DFT results

| formula | space group | case | theory | remark | result | experiment |
|---|---|---|---|---|---|---|
| ordered LuGaPSb₀.₅As₀.₅ | P2, no. 3 | - | PBEsol | without LO-TO splitting | highest zone-center phonon 358 cm⁻¹ | - |
| ScInN2 | I41/amd | - | PBEsol | without LO-TO splitting | highest zone-center phonon 506 cm⁻¹ | - |
| Au₄Pd₂La | I4/mmm, no. 139 | - | PET-MAD-S 1.6 (machine-learned potential) | without LO-TO splitting | highest zone-center phonon 207 cm⁻¹ | - |
| AgNCO | Cmcm, no. 63 | (100) biaxial strain, ε = +2% | r2SCAN+D3(BJ) | - | theoretical smallest direct gap 2.381 eV | - |
| In2GaAl2P3Sb2 | Cm | - | r²SCAN | - | hole mass (harmonic mean over directions) 0.286 m_e; highest zone-centre vibration of the computed cell 415.4 cm⁻¹; energy of mixing from Ga3Al2P3Sb2 and In3Al2P3Sb2 in the Imm2 structure -2.416 meV/atom | - |
| ZnWTi₂ | Fm3̄m, no. 225 | - | PBEsol | without LO-TO splitting | highest zone-center phonon 250 cm⁻¹ | - |
| B₆P₂AsSb₃ | P3m1, no. 156 | - | HSE06 | - | theoretical smallest direct gap 1.188 eV; hole mass (harmonic mean over directions) 0.297 m_e | - |
| Al₂AuAgLa₈ | I4/mmm, no. 139 | [100]–[001] shear strain: +3% | r²SCAN | - | lowest optical phonon at the zone centre (negative if imaginary) 35.76 cm⁻¹ | - |
| Ni₂CaSi | R3̄m, no. 166 | - | HSE06 | - | theoretical band gap 0.0 eV | - |
| ordered Mg₁.₇₅Zn₀.₂₅Sn | P4̄3m, no. 215 | - | LDA | - | theoretical band gap 0.0 eV | - |
| ordered Cs₁.₅Rb₀.₅PdTeSe | P1, no. 1 | - | PBEsol | - | formation energy -0.8 eV per atom | - |
| AgMgY₄ | P4/mmm, no. 123 | - | r2SCAN+SOC | - | volume 29 Å³ per atom | - |
| TiPd | P4/mmm | - | PBEsol | - | density 8.385 g/cm³; mean distance to the nearest neighbour 2.726 Å; lattice constant a 3.320 Å; lattice constant c 2.772 Å; mean distance from the Ti site to its 14 nearest neighbours 2.902 Å | - |
| PbSnNaKBr₆ | R3, no. 146 | - | PBEsol | - | mean electronic relative permittivity 4.566; long-wavelength refractive index (mean over directions) 2.137 | - |
| HfSiO₄ | P4/nbm, no. 125 | - | optB86b-vdW | - | volume 10 Å³ per atom | HfSiO4 (I41/amd): volume 10.73 Å³/atom (diffraction) |
| Ga₂InTeSe₂ | P3m1, no. 156 | - | MACE-MPA-0+D3(BJ) (machine-learned potential) | without LO-TO splitting | highest zone-center phonon 270 cm⁻¹ | - |
| Nb₂Ca₄Se₉ | P6₃/m, no. 176 | - | r²SCAN | - | lowest optical phonon at the zone centre (negative if imaginary) -91.63 cm⁻¹ | - |
| RbZnSb | P63/mmc | - | HSE06 | - | theoretical smallest direct gap 1.115 eV | - |
| ordered Sn₀.₂₅Si₀.₇₅ | Pmma, no. 51 | uniaxial ε_[001] = -3%, ε_⊥ = 0 | rSCAN | - | density of states within about 0.2 eV of the Fermi level 0.097 states/eV per atom | - |
| SnAs₃ | Pmm2, no. 25 | - | HSE06 | - | density of states within about 0.4 eV of the Fermi level 0.315 states/eV per atom | - |
| ordered CdSe₀.₅S₀.₂₅Te₀.₂₅ | Pm, no. 6 | - | HSE06 | - | theoretical band gap 1.1 eV | - |
| W2MoCr | Fm-3m | - | r²SCAN | - | density 14.48 g/cm³; mean distance to the nearest neighbour 2.678 Å; lattice constant a 6.184 Å; mean distance from the W site to its 8 nearest neighbours 2.678 Å | - |
| LiNaTeO₄ | I4̄, no. 82 | uniaxial ε_[110] = +2.4%, ε_⊥ = 0 | PET-OMAD-S (machine-learned potential) | without LO-TO splitting | highest zone-center phonon 770 cm⁻¹ | - |
| TiHf₂Se₄Te₂ | C2/m, no. 12 | - | rVV10 | - | bulk modulus 31 GPa | - |
| CuPd2Sn | Fm-3m | on the lattice of HfPd2Sn | r2SCAN-L | - | density of states within about 0.2 eV of the Fermi level 0.448 states/eV per atom; mean Fermi velocity 8.109 10⁵ m/s | - |
| AlGa₂Ir₃ | P4/mmm, no. 123 | - | PET-OMat-S (machine-learned potential) | - | elastic constant C44 87.26 GPa; Poisson's ratio (Hill average) 0.367; longitudinal speed of sound in a polycrystal 4.527 km/s; transverse speed of sound in a polycrystal 2.072 km/s; elastic Debye temperature 287.8 K | - |
| MnTa₄ | I4/m, no. 87 | - | PET-OMat-S (machine-learned potential) | - | formation energy -0.1 eV per atom | - |
| Al₃CuPd₂ | P3̄m1, no. 164 | - | LDA | - | formation energy -0.7 eV per atom | - |
| NiRhWV | Pmmm, no. 47 | - | PBEsol | - | bulk modulus 274 GPa | - |
| ordered Hf₀.₂₅Zr₀.₇₅Pt₂ | Immm, no. 71 | - | PBEsol | - | bulk modulus 209 GPa | - |
| Sn₃Se₃S₂Te | P1, no. 1 | - | r²SCAN | - | hole mass (harmonic mean over directions) 0.745 m_e | - |
| SnPt | P2₁3, no. 198 | at the lattice parameters of RhSn | BEEF-vdW | - | density of states within about 0.4 eV of the Fermi level 0.389 states/eV per atom | - |